Task: estimate the DFT-PBEsol result for Co2Ta5NbS12 (P321).
Answer: average volume per atom 16 Å^3/atom

Q: What does DFT-r2SCAN give for NiPt3Si4 (Pm)?
A: The average volume per atom is 14 Å^3/atom.

Task: estimate the DFT-PBE result for HfTiSn2O8 (P3m1).
Answer: average volume per atom 28 Å^3/atom

Q: What does PET-OMAD-S (machine-learned potential) give for HfZrN2 (P-6m2)?
A: The average volume per atom is 12 Å^3/atom.

Q: What does PET-OMAD-S (machine-learned potential) give for Ir2Cu (I4/mcm)?
A: The average volume per atom is 13 Å^3/atom.

Q: What does PET-OMAD-S (machine-learned potential) give for KAg3Se2 (C2/m)?
A: The average volume per atom is 23 Å^3/atom.
When KAg3Se2 (C2/m) is measured, the volume is 23.98 Å³/atom (diffraction).

Q: What does LAK give for Ga4Sb3P (P-43m)?
A: The average volume per atom is 28 Å^3/atom.

Q: What does DFT-PBEsol give for Rb2BiAsO6 (Fm-3m)?
A: The average volume per atom is 14 Å^3/atom.

Task: estimate the DFT-PBEsol result for Ga5BiAl2O12 (R3).
Answer: average volume per atom 10 Å^3/atom

Q: What does PET-OMAD-S (machine-learned potential) give for In2CN (R-3m)?
A: The average volume per atom is 13 Å^3/atom.

Q: What does DFT-PBEsol give for Ta3HfNbC5 (Cm)?
A: The average volume per atom is 12 Å^3/atom.

Task: estimate the EAM (force field) result for CoAgCu2 (P3m1).
Answer: average volume per atom 13 Å^3/atom

Q: What does DFT-PBEsol give for TiNbO4 (Cmmm)?
A: The average volume per atom is 11 Å^3/atom.

Task: estimate the DFT-r2SCAN result for Cs2PtI6 (Fm-3m).
Answer: average volume per atom 43 Å^3/atom
Measurements on it find a volume of 38.59 Å³/atom (diffraction).

Task: estimate the DFT-PBE result for AlGaO3 (R3c).
Answer: average volume per atom 9 Å^3/atom

Task: estimate the DFT-PBE result for K2BiSbO6 (P4/mmm).
Answer: average volume per atom 15 Å^3/atom

Q: What does DFT-PBE give for CdHgZn2Se4 (Pm)?
A: The average volume per atom is 27 Å^3/atom.

Q: What does DFT-PBEsol give for CdMgSSe (R3m)?
A: The average volume per atom is 25 Å^3/atom.

Task: estimate the SevenNet-l3i5 (machine-learned potential) result for hcp Sc.
Answer: average volume per atom 25 Å^3/atom
Experiment gives Sc (P63/mmc) a volume of 24.97 Å³/atom (diffraction).

Task: estimate the RPBE result for TaVO5 (Pmn21).
Answer: average volume per atom 14 Å^3/atom
In the lab, TaVO5 (Pnma) shows a volume of 16.19 Å³/atom (diffraction).

Task: estimate the DFT-PBEsol result for NbTa2VSe8 (P-1) (remark: not the ground state).
Answer: average volume per atom 21 Å^3/atom

Task: estimate the vdW-DF result for TiMoWNiGe8 (Pm).
Answer: average volume per atom 18 Å^3/atom

Task: estimate the optB88-vdW result for Bi2SeTe2 (R3m).
Answer: average volume per atom 34 Å^3/atom

Task: estimate the PET-MAD-S 1.6+D3(BJ) (machine-learned potential) result for Bi3SbTe6 (Cm).
Answer: average volume per atom 34 Å^3/atom